Computed values

Within DFT-r2SCAN, Li3Zn2SbO6 (C2/m) is found to have a bulk modulus of 115 GPa.
The (10-10) surface of Pt3B (P6322) was studied in DFT-r2SCAN, where its surface formation energy equals 1.56 J m-2.
Within DFT-r2SCAN, Ca2ZnN2 (I4/mmm) is found to have a density ρ of 3.61 g/cm^3, a decomposition energy (negative if stable) of -120 meV per atom and a cohesion energy of 3.91 eV per atom.
Within derived from HSE06, and from the study of doping limits (r2SCAN+rVV10, against HSE06's band edges), BeGeSb₂ (I4̄2d) is found to have an energy difference between the n-type and p-type doping limits of 0.91 eV.
Within DFT-r2SCAN, a (101̄1)-oriented surface of O₆SbSnTl (P312) (remark: may be polar) is found to have a surface formation energy of 1.06 J m-2.
PbCe2ThGe4O16 (C2) was studied in DFT-r2SCAN, where its cell volume per atom equals 12.1 Å³/atom.
Within DFT-r2SCAN, TaNiPd4Au4 (C2/m) is found to have a G of 50 GPa and a Young's modulus (Y) of 138 GPa.
Within DFT-r2SCAN, Pt₄ScZn₃ (P4/mmm) is found to have a magnetic moment of 0.00 μB/atom.
Within DFT-HSE06, Br₄Cl₅Mg (P1) is found to have a theoretical energy gap of 2.46 eV.
The (101) surface of KW3Te3 (Pnma) was studied in r2SCAN+rVV10, where its surface formation energy equals 0.29 J m-2.
A calcium-for-yttrium substitution in Br₅I₁₄Na₂O₁₄RhY₁₄ (P1̄) was studied in the study of a defect (r2SCAN, against HSE06's band edges, with one trapped carrier's self-interaction removed), where its defect formation energy at mid-gap under the most favorable growth conditions equals 0.24 eV.
Within DFT-r2SCAN, SrLaAlGeO6 (R3) is found to have a cell volume per atom of 11.0 Å³/atom.
The (11-21) surface of Ga3AlSbAs3 (P3m1) was studied in r2SCAN+rVV10, where its surface formation energy equals 0.76 J m-2.
CdGa32Al3N36 (P3m1) was studied in DFT-r2SCAN (remark: the magnetic order is undecided), where its maximum local magnetic moment equals 0.15 μ_B, its Js equals 0.01 T and its magnitude of the spin polarisation P at the Fermi energy equals 70 %.
Ba6Cu4Sc3InO10Se4 (Amm2) was studied in the study of doping limits (r2SCAN, against HSE06's band edges), where its E_pin(p-type) − E_VBM equals -0.74 eV and its n-type Fermi-level limit below EC equals 2.02 eV.
Within DFT-r2SCAN, O₁₂Sb₅Y₃ (I4̄3m) is found to have an energy of formation of a 5 nm nanocrystal of -2.306 eV per atom.
Cs₂Mg₂O₁₂PtSb₂Ti (P2₁/m) (no spin) was studied in DFT-r2SCAN, where its heat of formation equals -2.04 eV per atom.
Within DFT-r2SCAN, CoNNi₃ (Pm3̄m) (elements: metals) is found to have a formation energy E_f of the most favorable swap defect between two different elements of -0.05 eV.
Within r2SCAN+U, FeO₄Rb₂ (Pnma) (remark: the magnetic order is undecided) is found to have a maximum local magnetic moment of 1.43 μ_B, a Js of 0.00 T and an E(lowest non-FM order) − E(FM) of 0.0 meV per magnetic atom.
CoNi₃Pt₂ (C2/m) was studied in DFT-r2SCAN, where its G equals 92 GPa and its Young's modulus (Y) equals 242 GPa.
A (111)-oriented surface of Al₃As₅CdPb (P1) was studied in DFT-r2SCAN, where its surface formation energy equals 0.68 J m-2.
LiY4GaSi2 (I4/mcm) was studied in DFT-r2SCAN, where its cell volume per atom equals 23.7 Å³/atom.
6H-perovskite Ba₃Ir₂O₉Ti was studied in DFT-r2SCAN, where its cell volume per atom equals 13.4 Å³/atom.
Experimentally, Gd2Sn2O7 (Fd-3m) has a bulk modulus of 193 GPa (polycrystal, ultrasonic resonance). Gd2Sn2O7 (Fd-3m) was studied in DFT-r2SCAN, where its bulk modulus equals 184 GPa.
Ba₃Be₂O₈Sr₃ (P1) was studied in DFT-r2SCAN, where its theoretical smallest direct band-gap energy Eg,dir equals 3.42 eV.
Hydrogen at an interstitial site in BCuSe₂ (Pna2₁) was studied in r2SCAN, against HSE06's band edges, where its donor ionization energy equals 2.11 eV, its deepest defect level measured from the nearest band edge equals 0.50 eV, its acceptor level above the VBM equals 0.50 eV and its formation energy of interstitial H⁺ with the Fermi level at the valence band maximum equals 1.36 eV.
CoHPO₃·H₂O (P1) was studied in r2SCAN+U+rVV10, where its bulk modulus equals 24 GPa.
A (010)-oriented surface of MnO₆RhSm₂ (P2₁/c) (on: anion) was studied in r2SCAN+U, where its H adsorption energy at an anion site equals -1.15 eV.
B₂KNaO₁₀Te₂ (C2) was studied in DFT-HSE06, where its theoretical energy gap equals 3.40 eV.
A (100)-oriented surface of F₈MnTi (C2/m) was studied in r2SCAN+rVV10, where its semilocal IP equals 10.28 eV and its semi-local DFT electron affinity (EA) equals 8.39 eV.
AuB₈BiHf₅ (P3m1) was studied in DFT-r2SCAN, where its G equals 88 GPa and its Young's modulus (Y) equals 226 GPa.
Within r2SCAN+rVV10, ordered RbTe₀.₅Se₁.₅ (P2₁/c) is found to have a mean specific surface energy of the Wulff polyhedron of 0.23 J m-2, a percentage area of the main crystallographic form in the equilibrium habit of 28 %, a flatness of the Wulff polyhedron of 1.02, an elongation ratio of the Wulff shape of 1.3, an equilibrium morphology sphericity of 0.92 and an energy of formation of a 5 nm nanocrystal of -0.759 eV per atom.